{"compound": "WCoSi4", "space_group": "P4/mmm", "method": "SevenNet-l3i5 (machine-learned potential)", "remark": "without LO-TO splitting", "highest-frequency Γ mode without LO–TO splitting [cm-1]": 396}
{"compound": "zincblende gallium monoarsenide", "method": "DFT-PBE", "remark": "without LO-TO splitting", "highest-frequency Γ mode without LO–TO splitting [cm-1]": 257, "expt.": "highest zone-centre phonon = 269.1 cm⁻¹ (polycrystal, 295 K, micro-Raman)"}
{"compound": "TiSi2O6", "space_group": "C2", "system": "+1% biaxial strain in the (100) plane", "method": "DFT-PBEsol", "remark": "without LO-TO splitting", "highest-frequency Γ mode without LO–TO splitting [cm-1]": 1102}
{"compound": "tetragonal Ga2Ir", "space_group": "P4/mmm, No. 123", "method": "DFT (LDA)", "remark": "without LO-TO splitting", "highest-frequency Γ mode without LO–TO splitting [cm-1]": 251}
{"compound": "VTaC2", "space_group": "P4/mmm", "method": "PW91", "remark": "without LO-TO splitting", "highest-frequency Γ mode without LO–TO splitting [cm-1]": 676}
{"compound": "rhombohedral ordered AlP0.5As0.5", "space_group": "R3m, No. 160", "method": "GFN1-xTB (tight binding)", "remark": "without LO-TO splitting", "highest-frequency Γ mode without LO–TO splitting [cm-1]": 420}
{"compound": "trigonal niobium hemicarbide", "space_group": "P-3m1, No. 164", "system": "ε_biax = +1% in the (0001) plane, all other strains zero", "method": "DFT-PBE", "remark": "without LO-TO splitting", "highest-frequency Γ mode without LO–TO splitting [cm-1]": 589}
{"compound": "Al4TeSe2S", "system": "isolated sheet, +1% in-plane uniaxial strain perpendicular to the shortest lattice vector", "method": "PET-OMAD-S+D3(BJ) (machine-learned potential)", "remark": "without LO-TO splitting", "highest-frequency Γ mode without LO–TO splitting [cm-1]": 453}
{"compound": "iron dibromide", "system": "isolated sheet", "method": "DFT-PBE", "remark": "without LO-TO splitting", "highest-frequency Γ mode without LO–TO splitting [cm-1]": 223}
{"compound": "A15 Ti3Au", "system": "(001) in-plane biaxial strain of +1.6%", "method": "DFT-PBEsol", "remark": "without LO-TO splitting", "highest-frequency Γ mode without LO–TO splitting [cm-1]": 312}
{"compound": "CoPt2Ni", "space_group": "Cm", "method": "EAM (force field)", "remark": "without LO-TO splitting", "highest-frequency Γ mode without LO–TO splitting [cm-1]": 255}
{"compound": "orthorhombic TiW", "space_group": "Cmmm, No. 65", "system": "ε_biax = -3% in the (001) plane, all other strains zero", "method": "DFT-PBEsol", "remark": "without LO-TO splitting", "highest-frequency Γ mode without LO–TO splitting [cm-1]": 273}
{"compound": "PbOSe", "space_group": "P213", "method": "DFT-PBEsol", "remark": "without LO-TO splitting", "highest-frequency Γ mode without LO–TO splitting [cm-1]": 408}
{"compound": "rhombohedral HgSnCO", "space_group": "R3m, No. 160", "system": "sheared by +1.8% between the [1-100] and [0001] axes", "method": "MACE-MPA-0 (machine-learned potential)", "remark": "without LO-TO splitting", "highest-frequency Γ mode without LO–TO splitting [cm-1]": 559}
{"compound": "corundum-type diindium trioxide", "space_group": "R-3c, No. 167", "method": "DFT-r2SCAN", "remark": "without LO-TO splitting", "highest-frequency Γ mode without LO–TO splitting [cm-1]": 611, "expt.": "highest zone-centre phonon = 590 cm⁻¹ (the highest Raman-active mode, of Eg symmetry, at room temperature, by Raman scattering, on a powder)"}
{"compound": "Zr3Ge3N8", "space_group": "Imm2", "method": "MACE-MPA-0+D3(BJ) (machine-learned potential)", "remark": "without LO-TO splitting", "highest-frequency Γ mode without LO–TO splitting [cm-1]": 684}